First-principles data

## iridium dinitride (IrN2) [#58]
DFT (r2SCAN) results
average volume per atom: 9 Å3/atom

## Se6TlU2 [#71], (001) biaxial strain, ε = +2.4%
CHGNet 0.3.0 (machine-learned potential) results
remark: doubtful: it relaxed to a cell whose proportions differ from the given one's by over 8%
average volume per atom: 28 Å3/atom
measured: unstrained Se6TlU2 (Immm): volume 26.97 Å³/atom (100 K, diffraction)

## Ga8S3Se4Te [#156]
r²SCAN+D3(BJ) results
average volume per atom: 24 Å3/atom

## Cl2K [#225]
vdW-DF-cx results
average volume per atom: 32 Å3/atom